According to r2SCAN meta-GGA, Cu₂InGaO₄ (C2/m) ([001] axis strained uniaxially by +2%) has an effective mass of electrons of 0.48 mₑ.
According to DFT (PBE), MoFeCo₃Cu₃ (P-4m2) (remark: doubtful: it includes the strain energy of another functional's geometry) has a heat of formation of 0.2 eV/atom.
At the DFT (PBEsol) level, orthorhombic germanium monosulfide (Pnma) (+3% biaxial strain in (100), no Poisson relaxation) (remark: doubtful) shows a hole effective mass (harmonic mean over directions) of 0.550 mₑ. Experimentally, unstrained GeS (orthorhombic layered, Pnma) has a hole mass of 2.44 m_e (along c, 77 K, ARPES).
According to MACE-MPA-0 (machine-learned potential), Hg₅MnSe₂Te₄ (Cm) has a cell volume per atom of 34 Å^3/atom.
According to SCAN, face-centered cubic aluminum has an electronic density of states at the Fermi level N(EF) of 0.404 states/eV per atom and a mean Fermi velocity ⟨vF⟩ of 14.49 10⁵ m/s.
According to DFT (PBE), BaPbPI (Pmm2) has a D_calc of 4.250 g/cm³, an average nearest-neighbour interatomic distance of 2.999 Å, a cell parameter a of 4.400 Å, a b-axis length of 5.255 Å, a c of 8.488 Å and a mean distance between the phosphorus site and the 4 closest atoms of 2.934 Å.
At the GFN1-xTB (tight binding) level, gallium nitride (P6₃/mmc) (input structure in space group P63/mmc) shows a cell volume per atom of 13 Å^3/atom. Experimentally, GaN (P63mc) has a volume of 11.52 Å³/atom (diffraction).
According to HSEsol, Cd₂SeS (P-4m2) has a calculated electronic band gap of 1.6 eV.
At the DFT (PBEsol) level, Ta₂GeC (Immm) shows a DOS within ~0.2 eV of EF of 0.270 states/eV per atom and a mean Fermi velocity ⟨vF⟩ of 5.043 10⁵ m/s.
At the PET-OMat-S (machine-learned potential) level, AuCd (Pm-3m) (constrained to the AuZn lattice) shows a Hill shear modulus of 36.02 GPa, an E_VRH of 102.9 GPa, an elastic tensor component C11 of 242.4 GPa, an elastic tensor component C12 of 234.9 GPa, an elastic tensor component C44 of 102.7 GPa and a Hill-averaged Poisson ratio of 0.428. In experiments on unstrained AuCd (bcc, Pm-3m), the C11 is 90.3 GPa (single crystal, ordered). In experiments on unstrained AuCd (bcc, ordered, Pm-3m), the C12 is 82.9 GPa (single crystal) and the C44 is 43.9 GPa (single crystal).
According to r2SCAN meta-GGA, rock-salt yttrium arsenide has a cell volume per atom of 25 Å^3/atom. Measurements on YAs (Fm-3m) find a volume of 24.21 Å³/atom (diffraction).
At the PET-MAD-S 1.6+D3(BJ) (machine-learned potential) level, Ga₃AlSbPAs₂ (Pm) (+0.75% (001) biaxial strain) shows an E_strain of 1.136 meV/atom and an average in-plane stress (σxx + σyy)/2 (tensile > 0) of 1.045 GPa.
At the DFT (PBEsol) level, Hg₃S₂Te (P3m1) (constrained to the Cd₃S₂Te lattice) shows a bulk modulus of 58 GPa.
At the DFT (PBE) level, In₃GaN₄ (P3m1) (+1.6% strain along the [0001] axis, no transverse cell relaxation) shows an E_strain of 2.741 meV/atom and a uniaxial stress σ (positive in tension) of 3.833 GPa.
According to DFT (PBEsol), Al₂B₂N₃Sb (Cm) has a cell volume per atom of 14 Å^3/atom.
According to DFT (PBEsol), Mo₅Ge₃ (P6₃/mcm) has a D_calc of 9.663 g/cm³, an average nearest-neighbour interatomic distance of 2.537 Å, a cell parameter a of 7.372 Å, a c of 5.094 Å and a mean first-shell distance ⟨R⟩ for the Mo site of 2.858 Å.
According to GFN1-xTB (tight binding), ZrCo6Si6 (P6/mmm) has a lowest optical phonon frequency at Γ (imaginary shown as negative) of -62.04 cm^-1.
According to SCAN, fcc palladium has a DOS within ~0.2 eV of EF of 2.038 states/eV per atom and a mean Fermi velocity ⟨vF⟩ of 2.959 10⁵ m/s.
According to PET-OMAD-S (machine-learned potential), YScAl₄N₆ (Cm) has a bulk modulus of 171 GPa.
According to DFT-LDA, Al3PAs2 (P3m1) has a calculated Eg (direct) of 1.808 eV.
At the DFT (PBEsol) level, gamma-TiCu shows a DOS within ~0.2 eV of EF of 0.625 states/eV per atom and a mean Fermi velocity ⟨vF⟩ of 3.774 10⁵ m/s.
According to PBE+D3(BJ), B₂NP (P-6m2) (remark: without LO-TO splitting) has a highest phonon wavenumber at q = 0 (without LO–TO splitting) of 1350 cm^-1.
According to DFT (PBE), NaTlSb₂Se₄ (C2/m) ([001] axis strained uniaxially by +1%) has a calculated Eg (direct) of 0.662 eV.
At the SevenNet-l3i5 (machine-learned potential) level, Mn₂ZrTiO₆ (R3) (remark: not the ground state) shows a Hill shear modulus of 49.65 GPa, an E_VRH of 133.9 GPa, an elastic tensor component C11 of 252.3 GPa, an elastic tensor component C12 of 136.3 GPa, an elastic tensor component C13 of 95.19 GPa and an elastic tensor component C33 of 194.3 GPa.